Computed values

| Compound | Space group | Case | measured | Theory | Remark | Result |
|---|---|---|---|---|---|---|
| orthorhombic Ti6WAl5 (010) surface | Cmmm, no. 65 | 6.2 Å thick layer | - | GGA-PBEsol | - | N(E) within ~0.2 eV of EF 1.366 states/eV per atom |
| In2Ga5P3Sb4 | P1 | Si substituting for Ga (site 3 of 5), 1 in 15 | - | SOGGA | - | calculated ε(lowest unoccupied) − ε(highest occupied) 0.000 eV |
| orthorhombic NiCu5Al6 (010) surface | Cmmm, no. 65 | 18.5 Å thick layer | - | v2-sregTM | doubtful: the k-mesh, or the interpolation on it, may be too coarse | WF 4.7 eV |
| MnPdCo6 | P-6m2 | - | - | GGA-PBEsol | - | formation energy 0.1 eV atom⁻¹ |
| Y2TiNbSi2 | P-4m2 | neutral Ti-on-Nb antisite, 24-atom cell, from the pure elements | - | r²SCAN | - | energy of formation -0.1 eV |
| AsP | - | nanosheet | - | GGA-PBEsol | - | ionization energy 5.7 eV |
| orthorhombic TiAuAl | Cmcm, no. 63 | - | - | r²SCAN | doubtful: the average over energy may be far from the value at the Fermi level itself, and can even change the other way | N(E) within ~0.4 eV of EF 0.768 states/eV per atom |
| monoclinic Ca4Sn2S3O5 | Pm, no. 6 | - | - | HSE | - | V/N 17 Å^3/atom |
| RbAcIn2Br6 | R3 | Tl substituting for In (site 1 of 2), 1 in 6 | - | r²SCAN | - | calculated largest gap near EF 3.602 eV; calculated ε(lowest unoccupied) − ε(highest occupied) 3.602 eV |
| orthorhombic RbUAuSe3 | Cmcm, no. 63 | - | - | r²SCAN | - | largest on-site spin moment 2.127 μB |
| monoclinic Sb2SeTe2 | P2/m, no. 10 | - | Sb2SeTe2 (R-3m): bulk modulus = 44 GPa (powder, high-pressure X-ray diffraction) | rVV10 | - | K0 35 GPa |
| monoclinic MgZn2Te3 | P2_1, no. 4 | - | - | M06-2X | - | calculated largest gap near EF 4.997 eV; calculated ε(lowest unoccupied) − ε(highest occupied) 4.997 eV |
| hexagonal BaAuO2 | P6_3/mmc, no. 194 | N_O, 1/16 substitution | - | r2SCAN+D3(BJ) | - | substitution energy 3.8 eV |
| Ta6IrRh | Pm-3 | - | - | r²SCAN | - | V/N 17 Å^3/atom |
| hexagonal TaFeGe | P6_3mc, no. 186 | - | - | HSEsol | - | calculated VBM–CBM gap 0.0 eV |
| orthorhombic In3GaSb2As2 | Amm2, no. 38 | - | - | LDA | - | formation energy -0.1 eV atom⁻¹ |